DFT results

With GGA-PBEsol, we obtain for a neutral Sn-on-Se antisite (next to 2 Ge and 1 Sn) in a sheet of Ge6SnSe8 (30-atom cell) an ionization potential of 4.92 eV.

With HSE, we obtain for the (110) surface of BaAs2Te2Se6 [P-1] (13.0 Å film) an ionization potential of 5.26 eV.

Calculations on the (001) surface of GeSi2 [Pmna] (5.5 Å film, hydrogen-capped) with GGA-PBEsol yield an ionization potential of 5.02 eV.

Calculations on the (010) face of orthorhombic CdZn$_4$S$_3$Te$_2$ [#44] (8.1 Å slab) with r²SCAN yield an ionization potential of 5.09 eV.

With HSE, we obtain for the (010) face of monoclinic InGa$_3$AlSb$_5$ [#8] (6.6 Å slab) an ionization potential of 5.04 eV.

With optB88-vdW, we obtain for the (001) face of orthorhombic BaCdO$_2$ [#62] (17.9 Å slab) an ionization potential of 5.15 eV.

With HSE12, we obtain for the (11$\bar{2}$0) face of rhombohedral Al$_5$P$_2$As$_2$Sb [#160] (8.0 Å slab) an ionization potential of 5.74 eV.

Calculations on a nanosheet of monoclinic HfZrS$_4$ [#15] (1 monolayer) with r²SCAN+D3(BJ) yield an ionization potential of 6.75 eV.

With r²SCAN, we obtain for the (001) surface of ScAlN2 [P4/nmm] (8.4 Å film) an ionization potential of 3.16 eV.

Calculations on the (11-20) surface of MgCd2HgTe4 [P3m1] (4.6 Å film) with GGA-PBEsol yield an ionization potential of 5.56 eV.

With HSE, we obtain for the (100) face of orthorhombic MgHg$_2$Zn$_2$Te$_5$ [#44] (4.4 Å slab) an ionization potential of 5.55 eV.

With GGA-PBEsol, we obtain for the (010) surface of BaAu2GeTe4 [I222] (7.9 Å film) an ionization potential of 5.14 eV.

With r²SCAN+D3(BJ), we obtain for a nanosheet of orthorhombic arsenic dioxide [#62] (2-layer stack) an ionization potential of 9.02 eV.

Calculations on the (11$\bar{2}$0) face of trigonal KCdSbCl$_6$ [#149] (3.4 Å slab) with HSE yield an ionization potential of 7.21 eV.

With GGA-PBEsol, we obtain for the (11$\bar{2}$0) face of trigonal RbMgCrF$_6$ [#149] (10.5 Å slab) an ionization potential of 5.67 eV.

Calculations on a sheet of ZnPS3 [R-3] (2 layers) with BEEF-vdW yield an ionization potential of 6.49 eV.

Calculations on the (100) face of monoclinic CsLiPbSe$_2$ [#12] (7.6 Å slab) with HSE03+SOC yield an ionization potential of 4.55 eV.

Calculations on a sheet of CaO4Cl2 [Ccce] (1 layer) with rVV10 yield an ionization potential of 5.03 eV.

Calculations on the (001) face of monoclinic Cu$_2$HfS$_2$Se [#12] (19.9 Å slab) with GGA-PBEsol yield an ionization potential of 4.51 eV.

Calculations on the (100) surface of MgNiO3 [Pnma] (7.7 Å film) with r²SCAN yield an ionization potential of 6.42 eV.

Calculations on the (010) surface of Pb4SSeTe2 [Cm] (11.0 Å film) with HSE yield an ionization potential of 4.88 eV.

Experimentally, WS2 (R3m) has an ionisation energy of 5.74 eV (film, 1 layer). With rev-vdW-DF2, we obtain for a sheet of 3R-WS2 [R3m] (2 layers) (remark: doubtful) an ionization potential of 5.57 eV.

With HSE, we obtain for the (001) face of monoclinic Na$_5$InS$_4$ [#11] (15.6 Å slab) an ionization potential of 4.87 eV.

With AM05, we obtain for a sheet of Ga₄TeSeS₂ (remark: doubtful) an ionization potential of 5.24 eV.

With r²SCAN, we obtain for the (100) face of orthorhombic CaTiN$_2$ [#59] (3.6 Å slab) an ionization potential of 3.53 eV.

Calculations on the (10$\bar{1}$0) face of trigonal CdCo$_2$F$_6$ [#162] (13.4 Å slab) with HSEsol yield an ionization potential of 7.12 eV.

Calculations on the (010) face of monoclinic Ag$_2$HgGeSSe$_3$ [#8] (8.3 Å slab) with r²SCAN yield an ionization potential of 6.07 eV.

Calculations on the (11$\bar{2}$0) face of rhombohedral AgInSeTe [#160] (4.4 Å slab) with HSE yield an ionization potential of 6.22 eV.

With r²SCAN, we obtain for the (110) face of orthorhombic LaTaN$_2$O [#26] (9.9 Å slab) an ionization potential of 5.66 eV.

Calculations on a nanosheet of triclinic CuAsO$_2$ [#2] (1 monolayer) with HSE06+D3(BJ) yield an ionization potential of 5.21 eV.

With HSE03, we obtain for the (10$\bar{1}$0) face of hexagonal MgCdZnS$_3$ [#186] (6.9 Å slab) an ionization potential of 4.94 eV.

Calculations on a (11-20) film of HgZnS2 (about 8 Å thick (on the ordered crystal's own axes), with Te for the outermost S) with PBEsol+D3(BJ) yield an ionization potential of 5.45 eV.